First-principles data

| compound | space group | system | method | remark | result | expt. |
|---|---|---|---|---|---|---|
| Ti₃Ru₂Cu | P4/mmm, #123 | +1.6% uniaxial deformation along [001] | r²SCAN | - | density of states within about 0.2 eV of the Fermi level 0.653 states/eV per atom; energy relative to the unstrained cell 1.764 meV/atom; uniaxial stress, positive in tension 2.791 GPa | - |
| 3C-aluminum nitride | - | at a pressure of 3 GPa | HSE | doubtful | hole mass (harmonic mean over directions) 0.659 m_e | - |
| Sr₂SiS₄ | Ama2, #40 | - | TM | - | hole mass (harmonic mean over directions) 1.513 m_e | - |
| Mg₂La₃LuO₈ | Amm2, #38 | - | MACE-MPA-0 (machine-learned potential) | without LO-TO splitting | top optical phonon 711 cm⁻¹ | - |
| Mg₂Hg₂ZnSe₅ | Imm2, #44 | - | GGA-PBEsol | - | density 5.714 g/cm³; mean distance to the nearest neighbour 2.554 Å; lattice constant a 4.218 Å; lattice constant b 4.227 Å; lattice constant c 29.66 Å; mean distance from the Hg site to its 4 nearest neighbours 2.650 Å | - |
| AgNi₂IO₆ | R3, #146 | +2% (0001) biaxial strain, out-of-plane dimension fixed | r²SCAN | not the ground state | net moment 0.4 μB per atom | - |
| YLa₂O₄Cl | P4/mmm, #123 | - | SevenNet-l3i5 (machine-learned potential) | without LO-TO splitting | top optical phonon 529 cm⁻¹ | - |
| V4O9 | Pnma | +1% uniaxial strain along [010] | HISS | - | volume 12 Å³ per atom | unstrained V4O9 (Pnma): volume = 11.76 Å³/atom (diffraction) |
| WCo₃ | Pm3̄n, #223 | alternating spin-up and spin-down (111) planes | GGA-PBEsol | - | density of states within about 0.2 eV of the Fermi level 1.175 states/eV per atom; largest spin moment on one atom 0.001 μB | - |
| AgMnSe₂ | R3m, #160 | - | OFR2 | - | net moment 1.0 μB per atom | - |
| cubic BaNbO₃ | - | at a pressure of 2 GPa | HSE | - | density of states within about 0.2 eV of the Fermi level 0.170 states/eV per atom | - |
| Au₂InSn | Pmmn, #59 | orthorhombic Pmmn starting cell | r2SCAN-L | - | energy of formation -0.2 eV per atom | - |
| SrCa₂PbTe₄ | P2/m, #10 | - | WC | - | hole mass (harmonic mean over directions) 0.558 m_e | - |
| HfNb3Mo2Ge4 | Amm2 | - | OFR2 | doubtful: it includes the strain energy of another functional's geometry | energy of formation -0.4 eV per atom | - |
| C₁₄H₁₄N₄O₆ | P1̄, #2 | at a pressure of 6 GPa | GW (G0W0@PBE) | - | calculated smallest direct gap 4.231 eV | - |
| Ba₃Ni₂O₆ | I4/mmm, #139 | - | PBEsol+DMFT | - | largest lasting moment of a d shell in the paramagnet 0.934 μB; largest instantaneous moment of a d shell 1.477 μB; mass enhancement of the quasiparticles 2.795 | - |
| cubic perovskite barium nickelate | - | with the lattice vectors of SrNiO₃ | MN15-L | doubtful | net moment 0.3 μB per atom | - |
| Ir7Ga3 | C2/m | on the lattice of Co7Ga3 | GGA-PBEsol | - | mean distance to the nearest neighbour 2.286 Å; mean distance from the Ir site to its 14 nearest neighbours 2.612 Å | - |
| La₂Au₆Tl | P3̄m1, #164 | - | HSE | - | density of states within about 0.2 eV of the Fermi level 0.377 states/eV per atom; shear modulus (Hill average) 17.86 GPa; Young's modulus (Hill average) 50.06 GPa; elastic constant C11 99.75 GPa; elastic constant C12 67.06 GPa; elastic constant C13 79.62 GPa | - |
| Ru₂CuNiAl₄ | P4mm, #99 | - | GGA-PBEsol | - | energy of formation -0.6 eV per atom | - |
| Ga₂AlP₃ | Cm, #8 | at a pressure of 4 GPa | WC | - | hole mass (harmonic mean over directions) 0.325 m_e | - |
| C5F3BrOS | P21/c | - | HSE06+D3 | - | calculated smallest direct gap 4.202 eV | - |
| MgTiIrGa | F4̄3m, #216 | - | GGA-PBEsol | - | calculated band gap 1.0 eV | - |
| Ba₄Sn₂Sb₅ | P2/m, #10 | - | AM05 | doubtful: it includes the strain energy of another functional's geometry | energy of formation -0.8 eV per atom | - |